DFT results

Within r2SCAN+U, Mn4Ta2O9 (P-3c1) (remark: without LO-TO splitting) is found to have a highest-frequency Γ mode without LO–TO splitting of 781 cm⁻¹. As measured, it has a highest zone-centre phonon of 789 cm⁻¹ (polycrystal, 295 K, Raman).
Within r2SCAN, NiGeO3 (R-3) (remark: without LO-TO splitting) is found to have a highest-frequency Γ mode without LO–TO splitting of 696 cm⁻¹.
Within r2SCANh, AgAlTeS (Cc) (remark: without LO-TO splitting) is found to have a highest-frequency Γ mode without LO–TO splitting of 427 cm⁻¹.
Within PBE0, strontium scandate (Cmcm) (remark: without LO-TO splitting) is found to have a highest-frequency Γ mode without LO–TO splitting of 671 cm⁻¹.
Within r2SCAN0, alamosite (lead metasilicate) (remark: without LO-TO splitting) is found to have a highest-frequency Γ mode without LO–TO splitting of 1150 cm⁻¹.
Within r2SCAN+rVV10, CuInSnSe4 (I-4) (remark: without LO-TO splitting) is found to have a highest-frequency Γ mode without LO–TO splitting of 229 cm⁻¹.
Sr2CaWO6 (Pmmn) was studied in r2SCANh (remark: without LO-TO splitting), where its highest-frequency Γ mode without LO–TO splitting equals 890 cm⁻¹. Experimentally, Sr2CaWO6 (P21/c) has a highest zone-centre phonon of 818 cm⁻¹ (powder, Raman).
Within r2SCANh, LuZnGaO4 (R3m) (remark: without LO-TO splitting) is found to have a highest-frequency Γ mode without LO–TO splitting of 685 cm⁻¹.
Ba4Zr3TiO12 (P4/mmm) was studied in HSE06 (remark: without LO-TO splitting), where its highest-frequency Γ mode without LO–TO splitting equals 728 cm⁻¹.
Ga3AlO6 (R-3) was studied in r2SCANh (remark: without LO-TO splitting), where its highest-frequency Γ mode without LO–TO splitting equals 756 cm⁻¹.
ZnHf2O5 (Cmcm) was studied in HSE06 (remark: without LO-TO splitting), where its highest-frequency Γ mode without LO–TO splitting equals 736 cm⁻¹.
Within r2SCAN+rVV10, sodium hexahydroxyplatinate(IV) (P-3) (remark: without LO-TO splitting) is found to have a highest-frequency Γ mode without LO–TO splitting of 3539 cm⁻¹.
Within HSEsol, ZnBeTe2 (P-4m2) (remark: without LO-TO splitting) is found to have a highest-frequency Γ mode without LO–TO splitting of 482 cm⁻¹.
ε-silver vanadium oxide was studied in HSE06 (remark: without LO-TO splitting), where its highest-frequency Γ mode without LO–TO splitting equals 1066 cm⁻¹.
Mg2Ge3O8 (C2/m) was studied in HSE06 (remark: without LO-TO splitting), where its highest-frequency Γ mode without LO–TO splitting equals 776 cm⁻¹.
Within r2SCAN+U, Y2MoO6 (C2/c) (remark: without LO-TO splitting) is found to have a highest-frequency Γ mode without LO–TO splitting of 874 cm⁻¹.
HoAlO3 (Pnma) was studied in r2SCANh (remark: without LO-TO splitting), where its highest-frequency Γ mode without LO–TO splitting equals 750 cm⁻¹.
Within r2SCAN, Ti7Ge3O20 (Cmmm) (remark: without LO-TO splitting) is found to have a highest-frequency Γ mode without LO–TO splitting of 816 cm⁻¹.
Within r2SCANh, BaYAgSe3 (Cmcm) (remark: without LO-TO splitting) is found to have a highest-frequency Γ mode without LO–TO splitting of 194 cm⁻¹.
Within r2SCAN, cubic double perovskite strontium aluminum tantalate (remark: without LO-TO splitting) is found to have a highest-frequency Γ mode without LO–TO splitting of 868 cm⁻¹.
Within r2SCAN+U, ilmenite nickel titanium oxide (remark: without LO-TO splitting) is found to have a highest-frequency Γ mode without LO–TO splitting of 706 cm⁻¹. As measured, it has a highest zone-centre phonon of 705 cm⁻¹ (powder, Raman spectroscopy).
Within HSE06, Sn2MoO6 (P42/mnm) (remark: without LO-TO splitting) is found to have a highest-frequency Γ mode without LO–TO splitting of 775 cm⁻¹.
InSe (R3m) was studied in HSE06+D3 (remark: without LO-TO splitting), where its highest-frequency Γ mode without LO–TO splitting equals 237 cm⁻¹. In the lab, it shows a highest zone-centre phonon of 227 cm⁻¹ (gamma (layered), Raman).
Ag2MgSiTe4 (I-42m) was studied in r2SCANh (remark: without LO-TO splitting), where its highest-frequency Γ mode without LO–TO splitting equals 359 cm⁻¹.
BaSbTe3 (P212121) was studied in r2SCAN+rVV10 (remark: without LO-TO splitting), where its highest-frequency Γ mode without LO–TO splitting equals 158 cm⁻¹.
scheelite-type silver pertechnetate was studied in r2SCAN (remark: without LO-TO splitting), where its highest-frequency Γ mode without LO–TO splitting equals 895 cm⁻¹.
Mg3MoN4 (Pmn21) was studied in r2SCAN (remark: without LO-TO splitting), where its highest-frequency Γ mode without LO–TO splitting equals 882 cm⁻¹.
Within HSEsol, zinc-blende ZnS (F-43m) (remark: without LO-TO splitting) is found to have a highest-frequency Γ mode without LO–TO splitting of 284 cm⁻¹. Measurements on ZnS (F-43m) find a highest zone-centre phonon of 278 cm⁻¹ (at 16 K, by Raman scattering).
Within r2SCAN, YMoO3 (Pnma) (remark: without LO-TO splitting) is found to have a highest-frequency Γ mode without LO–TO splitting of 644 cm⁻¹.
Within r2SCAN, MgZn2O3 (Imm2) (remark: without LO-TO splitting) is found to have a highest-frequency Γ mode without LO–TO splitting of 545 cm⁻¹.
Within r2SCANh, tetragonal spinel lithium zinc niobate (P4322) (remark: without LO-TO splitting) is found to have a highest-frequency Γ mode without LO–TO splitting of 828 cm⁻¹. Experiment gives it a highest zone-centre phonon of 816.1 cm⁻¹ (powder, Raman at room temperature).
Within PBE0, BiAl(BO3)2 (C2) (remark: without LO-TO splitting) is found to have a highest-frequency Γ mode without LO–TO splitting of 1473 cm⁻¹.